Computed values

formula & space group & theory & remark & result & observed \\
\hline
CoFeTa$_{4}$O$_{12}$ & No. 65 & r2SCAN+U & - & largest phonon frequency in the Brillouin zone 889 1/cm; ⟨ω$_{ph}$⟩ 360 1/cm; Θ$_{D}$ from the first moment of the phonon DOS 690 K; max. phononic bandgap width 0 1/cm; vibrational energy at 0 K 66.9 meV atom⁻¹; c$_{V}$(298 K) 0.332 kJ/(kg K) & - \\
sodium hexahydroxyplatinate & No. 147 & r2SCAN+rVV10 & - & largest phonon frequency in the Brillouin zone 3611 1/cm; highest longitudinal-optic mode frequency at the Brillouin zone centre 3611 1/cm; ⟨ω$_{ph}$⟩ 899 1/cm; Θ$_{D}$ from the first moment of the phonon DOS 1724 K; max. phononic bandgap width 2259 1/cm; vibrational energy at 0 K 167.1 meV atom⁻¹ & - \\
Ca5Mn4O9 & Cm & r2SCAN+U & - & largest phonon frequency in the Brillouin zone 573 1/cm; highest longitudinal-optic mode frequency at the Brillouin zone centre 562 1/cm; ⟨ω$_{ph}$⟩ 283 1/cm; Θ$_{D}$ from the first moment of the phonon DOS 543 K; max. phononic bandgap width 0 1/cm; vibrational energy at 0 K 52.6 meV atom⁻¹ & - \\
CdGaPS & No. 160 & DFT-r2SCAN & - & largest phonon frequency in the Brillouin zone 371 1/cm; highest longitudinal-optic mode frequency at the Brillouin zone centre 371 1/cm; ⟨ω$_{ph}$⟩ 210 1/cm; Θ$_{D}$ from the first moment of the phonon DOS 403 K; max. phononic bandgap width 20 1/cm; vibrational energy at 0 K 39.1 meV atom⁻¹ & - \\
Sc2Se3 & Immm & DFT-r2SCAN & - & largest phonon frequency in the Brillouin zone 312 1/cm; highest longitudinal-optic mode frequency at the Brillouin zone centre 312 1/cm; ⟨ω$_{ph}$⟩ 161 1/cm; Θ$_{D}$ from the first moment of the phonon DOS 310 K; max. phononic bandgap width 0 1/cm; vibrational energy at 0 K 30.0 meV atom⁻¹ & - \\
Na$_{3}$Li$_{3}$Cr$_{2}$F$_{12}$ garnet & - & r2SCAN+U & - & largest phonon frequency in the Brillouin zone 650 1/cm; highest longitudinal-optic mode frequency at the Brillouin zone centre 650 1/cm; ⟨ω$_{ph}$⟩ 307 1/cm; Θ$_{D}$ from the first moment of the phonon DOS 589 K; max. phononic bandgap width 39 1/cm; vibrational energy at 0 K 57.1 meV atom⁻¹ & - \\
orthorhombic lithium hexafluoroferrate & - & r2SCAN+U & - & largest phonon frequency in the Brillouin zone 634 1/cm; highest longitudinal-optic mode frequency at the Brillouin zone centre 634 1/cm; ⟨ω$_{ph}$⟩ 309 1/cm; Θ$_{D}$ from the first moment of the phonon DOS 593 K; max. phononic bandgap width 0 1/cm; vibrational energy at 0 K 57.5 meV atom⁻¹ & - \\
9R perovskite barium metasilicate & - & DFT-r2SCAN & - & largest phonon frequency in the Brillouin zone 813 1/cm; highest longitudinal-optic mode frequency at the Brillouin zone centre 813 1/cm; ⟨ω$_{ph}$⟩ 395 1/cm; Θ$_{D}$ from the first moment of the phonon DOS 758 K; max. phononic bandgap width 0 1/cm; vibrational energy at 0 K 73.5 meV atom⁻¹ & - \\
CuCo$_{4}$InSe$_{8}$ & No. 216 & DFT-r2SCAN & - & largest phonon frequency in the Brillouin zone 294 1/cm; highest longitudinal-optic mode frequency at the Brillouin zone centre 294 1/cm; ⟨ω$_{ph}$⟩ 188 1/cm; Θ$_{D}$ from the first moment of the phonon DOS 361 K; max. phononic bandgap width 13 1/cm; vibrational energy at 0 K 35.0 meV atom⁻¹ & - \\
α-KGW & - & DFT-r2SCAN & - & largest phonon frequency in the Brillouin zone 959 1/cm; highest longitudinal-optic mode frequency at the Brillouin zone centre 944 1/cm & - \\
Pr2Te4O11 & C2/c & DFT-r2SCAN & - & largest phonon frequency in the Brillouin zone 819 1/cm; highest longitudinal-optic mode frequency at the Brillouin zone centre 819 1/cm; ⟨ω$_{ph}$⟩ 320 1/cm; Θ$_{D}$ from the first moment of the phonon DOS 614 K; max. phononic bandgap width 123 1/cm; vibrational energy at 0 K 59.5 meV atom⁻¹ & - \\
Fe$_{4}$O$_{5}$ & No. 63 & r2SCAN+U & - & largest phonon frequency in the Brillouin zone 617 1/cm; highest longitudinal-optic mode frequency at the Brillouin zone centre 617 1/cm; ⟨ω$_{ph}$⟩ 322 1/cm; Θ$_{D}$ from the first moment of the phonon DOS 618 K; max. phononic bandgap width 0 1/cm; vibrational energy at 0 K 59.9 meV atom⁻¹ & - \\
lithium permanganate & No. 63 & DFT-r2SCAN & - & largest phonon frequency in the Brillouin zone 1046 1/cm; highest longitudinal-optic mode frequency at the Brillouin zone centre 1046 1/cm; ⟨ω$_{ph}$⟩ 419 1/cm; Θ$_{D}$ from the first moment of the phonon DOS 804 K; max. phononic bandgap width 467 1/cm; vibrational energy at 0 K 77.9 meV atom⁻¹ & - \\
perovskite NaOsO$_{3}$ & - & DFT-r2SCAN & - & largest phonon frequency in the Brillouin zone 810 1/cm; ⟨ω$_{ph}$⟩ 343 1/cm; Θ$_{D}$ from the first moment of the phonon DOS 658 K; max. phononic bandgap width 135 1/cm; vibrational energy at 0 K 63.8 meV atom⁻¹; c$_{V}$(298 K) 0.374 kJ/(kg K) & Debye temperature = 462.4 K (powder, calorimetric, relaxation calorimetry) \\
wurtzite beryllium sulfide & - & DFT-r2SCAN & - & largest phonon frequency in the Brillouin zone 671 1/cm; highest longitudinal-optic mode frequency at the Brillouin zone centre 671 1/cm; ⟨ω$_{ph}$⟩ 404 1/cm; Θ$_{D}$ from the first moment of the phonon DOS 775 K; max. phononic bandgap width 120 1/cm; vibrational energy at 0 K 75.1 meV atom⁻¹ & - \\
usovite (Ba$_{2}$CaMgAl$_{2}$F$_{14}$) & - & DFT-r2SCAN & - & largest phonon frequency in the Brillouin zone 713 1/cm; highest longitudinal-optic mode frequency at the Brillouin zone centre 713 1/cm; ⟨ω$_{ph}$⟩ 301 1/cm; Θ$_{D}$ from the first moment of the phonon DOS 578 K; max. phononic bandgap width 37 1/cm; vibrational energy at 0 K 56.1 meV atom⁻¹ & - \\
lanthanum oxytelluride & No. 139 & DFT-r2SCAN & - & largest phonon frequency in the Brillouin zone 522 1/cm; highest longitudinal-optic mode frequency at the Brillouin zone centre 522 1/cm; ⟨ω$_{ph}$⟩ 214 1/cm; Θ$_{D}$ from the first moment of the phonon DOS 411 K; max. phononic bandgap width 66 1/cm; vibrational energy at 0 K 39.9 meV atom⁻¹ & - \\
BaVOF$_{4}$ & No. 43 & r2SCAN+U & - & largest phonon frequency in the Brillouin zone 1033 1/cm; highest longitudinal-optic mode frequency at the Brillouin zone centre 1033 1/cm; ⟨ω$_{ph}$⟩ 287 1/cm; Θ$_{D}$ from the first moment of the phonon DOS 551 K; max. phononic bandgap width 382 1/cm; vibrational energy at 0 K 53.4 meV atom⁻¹ & - \\
Sr3PtO6 & R-3 & DFT-r2SCAN & may be too low, without LO-TO splitting & largest phonon frequency in the Brillouin zone 649 1/cm & - \\
Pt$_{3}$In$_{2}$ & No. 194 & DFT-r2SCAN & - & largest phonon frequency in the Brillouin zone 218 1/cm; ⟨ω$_{ph}$⟩ 116 1/cm; Θ$_{D}$ from the first moment of the phonon DOS 223 K; max. phononic bandgap width 25 1/cm; vibrational energy at 0 K 21.6 meV atom⁻¹; c$_{V}$(298 K) 0.149 kJ/(kg K) & Debye temperature = 254 K (hexagonal Pt3Tl2 type, ceramic, calorimetric, low-temperature heat capacity) \\
Ba$_{2}$OBr$_{2}$ & No. 72 & r2SCAN+rVV10 & - & largest phonon frequency in the Brillouin zone 422 1/cm; ⟨ω$_{ph}$⟩ 134 1/cm; Θ$_{D}$ from the first moment of the phonon DOS 258 K; max. phononic bandgap width 81 1/cm; vibrational energy at 0 K 25.0 meV atom⁻¹; c$_{V}$(298 K) 0.263 kJ/(kg K) & - \\
Cs$_{5}$GeAs$_{3}$ & No. 62 & r2SCAN+rVV10 & - & largest phonon frequency in the Brillouin zone 291 1/cm; highest longitudinal-optic mode frequency at the Brillouin zone centre 291 1/cm; ⟨ω$_{ph}$⟩ 89 1/cm; Θ$_{D}$ from the first moment of the phonon DOS 171 K; max. phononic bandgap width 65 1/cm; vibrational energy at 0 K 16.5 meV atom⁻¹ & - \\
MgTiRhGa & F-43m & DFT-r2SCAN & - & largest phonon frequency in the Brillouin zone 370 1/cm; highest longitudinal-optic mode frequency at the Brillouin zone centre 342 1/cm; ⟨ω$_{ph}$⟩ 207 1/cm; Θ$_{D}$ from the first moment of the phonon DOS 397 K; max. phononic bandgap width 42 1/cm; vibrational energy at 0 K 38.4 meV atom⁻¹ & - \\
CuC$_{10}$N$_{4}$H$_{4}$S$_{4}$Cl$_{2}$ & No. 2 & r2SCAN+rVV10 & may be too low, without LO-TO splitting & largest phonon frequency in the Brillouin zone 3234 1/cm & - \\